{"compound": "As1 In3 N2", "space_group": "Cm", "method": "LAK", "density of states within about 0.4 eV of the Fermi energy [states/eV per atom]": 0.058}
{"compound": "C2 Cu1 N3", "space_group": "Cmcm", "system": "+1% biaxial strain parallel to (001)", "lab value": "C2 Cu1 N3 (Cmcm): a = 3.563, b = 6.111, c = 15.259 Å (293 K, powder X-ray diffraction, on the paper's own axes)", "method": "HSE06+D3", "a-axis length [Å]": 3.613, "lattice constant b [Å]": 6.281, "unit-cell edge length c [Å]": 15.61, "ρ_calc [g cm⁻³]": 2.430, "⟨d_NN⟩ [Å]": 1.290, "shortest N–X distance (X in the first shell) [Å]": 1.163}
{"compound": "fluorite CeO2", "system": "+0.5% biaxial strain parallel to (111)", "method": "optPBE-vdW", "E(ε) − E(0) [meV atom⁻¹]": 0.355, "mean in-plane stress σ_∥ (positive = tensile) [GPa]": 1.040}
{"compound": "IrRh5Ni3", "space_group": "P31m", "method": "TASK", "net magnetic moment μ [μ_B/atom]": 0.50}
{"compound": "Sc4S3O4", "space_group": "Amm2", "method": "r2SCAN", "formation energy per atom [eV atom⁻¹]": -3.01}
{"compound": "Ba2 H6 Zn1", "space_group": "P-3m1", "method": "r2SCAN+D4", "lowest optical phonon frequency at Γ (imaginary shown as negative) [cm-1]": 99.52, "mean electronic dielectric constant ε_∞": 5.304, "long-wavelength index of refraction (isotropic average)": 2.303, "optical anisotropy Δn (n_e − n_o)": -0.076}
{"compound": "Bi2 Br1 Cl2 I3", "space_group": "P1", "method": "HSE06+D3(BJ)", "calculated minimum direct band gap [eV]": 3.104, "hole effective mass (harmonic mean over directions) [m0]": 0.801, "G_Hill [GPa]": 5.76, "Hill-averaged Young's modulus [GPa]": 14.87, "polycrystalline Poisson's ratio ν (Hill average)": 0.291}
{"compound": "Ag1 Cu1 Ga2 S2 Te2", "space_group": "C2", "method": "HISS", "K_0 [GPa]": 58}
{"compound": "Ag4 Pd1 Pt1 Y6", "space_group": "I4/mmm", "method": "HSE06", "density of states within about 0.4 eV of the Fermi energy [states/eV per atom]": 0.572, "highest Gamma-point phonon wavenumber of the calculated cell [cm-1]": 168.4}
{"compound": "cubic Laves phase LaRh2", "method": "PBEsol", "formation energy per atom [eV atom⁻¹]": -0.67}
{"compound": "As4 Ge1 Mg2 Sn1", "space_group": "I-4", "method": "MGGAC", "remark": "doubtful", "CBM effective mass [m0]": 0.36}
{"compound": "Li1 Lu2 O6 Ta1", "space_group": "P21/c", "method": "LDA", "calculated energy gap [eV]": 4.07}